[DFT (PBEsol)] stannite Cu2CdSnSe4 [I-42m], Ga substituting for Sn, 1 in 4: theoretical gap between filled and empty levels = 0.000 eV
[RPBE] ordered Sn0.5Ge0.5Se0.5S0.5 [Amm2] (remark: doubtful: it includes the strain energy of another functional's geometry): formation energy = -0.17 eV per atom
[PBE+D3(BJ)] vulcanite (CuTe), free-standing 2D crystal, 3 layers: mean distance to the nearest neighbour = 2.591 Å, height between the outermost atoms = 17.51 Å, mean spacing of the layers = 6.805 Å
[HSE06@PBE] InS [P63/mmc], sheet, 2 layers: theoretical smallest direct gap = 2.194 eV [experiment: bulk InS (orthorhombic, Pnnm): smallest direct gap 2.58 eV (single crystal, 10 K, optical absorption)]
[DFT (PBEsol)] A15 Nb3Sn [Pm-3n] (remark: doubtful): density of states within about 0.4 eV of the Fermi level = 1.063 states/eV per atom
[PBE+D3] InGaBiI [P6_3mc], (10-10) slab, 8.8 Å film: work function = 4.50 eV
[PET-MAD-S 1.6 (machine-learned potential)] KSr2AsI2 [P-6m2]: volume = 38.1 Å³ per atom
[DFT (PBEsol)] Ti2CN [Cmmm], (010) slab, 10.6 Å film: theoretical band gap = 0.00 eV
[DFT (r2SCAN)] NiSi [Pmmn], (001) surface, 4.7 Å film (remark: doubtful: it includes the strain energy of another functional's geometry): surface energy = 1.82 J/m²
[DFT (LDA)] α-cristobalite SiO2 [P4_12_12], (001) slab, 8.8 Å film: ionization potential = 8.39 eV [experiment: SiO2 (amorphous): ionisation energy 9.4 eV]
[DFT (r2SCAN)] hexagonal CsCdBr3: lattice constant a = 7.752 Å, lattice constant c = 6.764 Å [experiment: a = 7.675, c = 6.722 Å (X-ray diffraction)]
[SevenNet-l3i5 (machine-learned potential)] Sn2Ge2HfSi3O16 [Pmm2] (remark: doubtful: the cell and its end members may not have kept one structure): energy of mixing from SnGeSi2O8 and SnGeHf2O8 in the Imm2 structure = 35.31 meV/atom
[revPBE] SnSi5C6 [R3], Bi substituting for Sn (Bi_Sn), 1 in 4 (remark: doubtful: the moment doesn't fit the electron count, so bands are partly filled on this k-mesh): net spin moment of the cell = 0.776 μB, largest spin moment on one atom = 0.121 μB
[DFT (r2SCAN)] Co3Ni4Sn4 [P3m1], Fe substituting for Ni (Fe_Ni) (next to 4 Co, 1 Ni and 6 Sn), 6.25% Fe: density of states within about 0.4 eV of the Fermi level = 0.634 states/eV per atom, spin polarisation near the Fermi level = -37.99 %, net spin moment of the cell = 18.83 μB, largest spin moment on one atom = 2.999 μB
[PET-MAD-S 1.6 (machine-learned potential)] MgHgZnTe3 [P3m1]: lowest optical phonon at the zone centre (negative if imaginary) = 24.27 cm⁻¹
[SCAN] GeSb2Se4 [R-3m], neutral Se self-interstitial (Se_i), 28-atom cell, from the pure elements (remark: doubtful: it includes the strain energy of another functional's geometry): formation energy = 1.92 eV
[DFT (r2SCAN)] ordered TaAs0.5P0.5 [Imm2], (100) slab, 6.7 Å film (remark: doubtful: it includes the strain energy of another functional's geometry): surface energy = 2.51 J/m²
[PET-OMAD-S (machine-learned potential)] V3B2 [P4/mbm], (100) slab, 5.7 Å film: surface energy = 3.94 J/m²
[r2SCAN+D3(BJ)-ATM] HfZrNbN3 [Imm2]: density of states within about 0.4 eV of the Fermi level = 0.321 states/eV per atom
[PET-OMAD-S+D3(BJ) (machine-learned potential)] Cu4TiS4 [I-42m], (001) slab, 15.7 Å film: surface energy = 0.70 J/m²
[r2SCAN+rVV10] GeSi7C4 [P3m1]: density of states within about 0.4 eV of the Fermi level = 0.177 states/eV per atom
[DFT (PBE)] ordered ZnSe0.5S0.5 [P-4m2]: mean electronic relative permittivity = 6.608, long-wavelength refractive index (mean over directions) = 2.571
[DFT (PBEsol)] RuNbO4 [Cmmm], F substituting for O (next to 2 Nb and 1 Ru), 1 in 16: lattice constant a = 6.434 Å, lattice constant b = 6.635 Å, lattice constant c = 3.123 Å, mean distance from the doped site to its 3 nearest neighbours = 2.241 Å, change in volume per atom = 0.669 %
[r2SCAN+D3(BJ)] Ti2Te2P [R-3m]: volume = 21.8 Å³ per atom